Calculated properties

trigonal Ti₂VC₂Si (No. 156)
functional: hybrid DFT (HSE06)
calculated band gap: 0.00 eV

monoclinic CoNi₃Pd₂ (No. 10)
functional: PBEsol+DMFT
largest lasting moment of a d shell in the paramagnet: 1.642 μB
largest instantaneous moment of a d shell: 1.901 μB
mass enhancement of the quasiparticles: 3.554

CsNbBr6 (R-3m), on the lattice of CsNbCl6
functional: DFT (r2SCAN)
remark: without LO-TO splitting
highest zone-center phonon frequency: 263 cm⁻¹

wurtzite BeS (P63mc), +0.75% biaxial strain in the (11-20) plane
functional: HSE06+BSE
refractive index at 589 nm with excitons: 2.487

cubic Mn₂CoGa (No. 216), +3.6% biaxial strain in the (001) plane, other dimensions held
functional: AM05
calculated band gap: 0.00 eV
experimental value: unstrained Mn2CoGa (F-43m): band gap 0 eV (metallic, no gap)

tetragonal CuInSnTe₄ (No. 82)
functional: HLE17
remark: doubtful
mean electron effective mass: 0.17 electron masses

B3 beryllium selenide, +0.5% biaxial strain in the (001) plane
functional: DFT (PBEsol)
energy relative to the unstrained cell: 0.334 meV/atom
mean in-plane stress, positive in tension: 0.689 GPa

orthorhombic ZrTiSi (No. 46)
functional: PET-MAD-S 1.6 (machine-learned potential)
formation energy: -0.74 eV per atom

tetragonal InB₃N₄ (No. 115)
functional: DFT (r2SCAN)
lowest optical phonon at the zone centre (negative if imaginary): 150.2 cm⁻¹

monoclinic In₂Al₃GaAs₄P₂ (No. 8), at 2 GPa
functional: DFT (PBEsol)
calculated band gap: 0.68 eV

rhombohedral Y₂MoAl₃ (No. 166), on the lattice of Sc2MoAl3
functional: DFT (PBEsol)
resistivity times mean free path, ρλ (along c): 14.64 10⁻¹⁶ Ω m²

3R-indium monoselenide, +3% shear strain between [1-100] and [0001]
functional: PBEsol+D3
energy relative to the unstrained cell: 1.173 meV/atom
shear stress: 0.452 GPa

MoBr6 (P-31m), at 3 GPa
functional: DFT (LDA)
calculated band gap: 0.00 eV

uzonite (tetraarsenic pentasulfide), at 4 GPa
functional: HSE06+D3(BJ)
calculated band gap: 1.82 eV

SrTe (P63/mmc)
functional: DD-r2SCANH
calculated smallest direct gap: 3.516 eV
experimental value: SrTe (Fm-3m): smallest direct gap 3.6 eV (optical spectroscopy)

Ga4NP2As (Pm)
functional: DFT (PBEsol)
remark: without LO-TO splitting
highest zone-center phonon frequency: 550 cm⁻¹

rhombohedral Ca₂PI (No. 166)
functional: DFT (LDA)
volume: 27.3 Å³ per atom
experimental value: volume 29.75 Å³/atom (diffraction)

monoclinic Ca₂ZnAl₆ (No. 12)
functional: PET-MAD-S 1.6 (machine-learned potential)
bulk modulus: 58 GPa

orthorhombic HfTi₂Os₃Al₆ (No. 44)
functional: hybrid DFT (HSE06)
calculated band gap: 0.58 eV

monoclinic InAl₂P₂Sb (No. 8)
functional: PET-OMat-S (machine-learned potential)
elastic Debye temperature: 334.7 K

tetragonal BaCaMg (No. 107), -1% biaxial strain in the (110) plane
functional: PET-OMat-S (machine-learned potential)
lowest optical phonon at the zone centre (negative if imaginary): 83.55 cm⁻¹

monoclinic Ra₂SrWO₆ (No. 12)
functional: DFT (r2SCAN)
remark: doubtful
hole mass (harmonic mean over directions): 7.755 m_e

orthorhombic TaNbN₂ (No. 25)
functional: DFT (PBEsol)
density of states within about 0.2 eV of the Fermi level: 0.067 states/eV per atom
shear modulus (Hill average): 243.0 GPa
Young's modulus (Hill average): 592.0 GPa
Poisson's ratio (Hill average): 0.218
longitudinal speed of sound in a polycrystal: 7.568 km/s
transverse speed of sound in a polycrystal: 4.543 km/s

monoclinic NaAuP₂ (No. 8)
functional: DFT (r2SCAN)
remark: doubtful: it relaxed to a cell whose proportions differ from the given one's by over 8%
volume: 23.0 Å³ per atom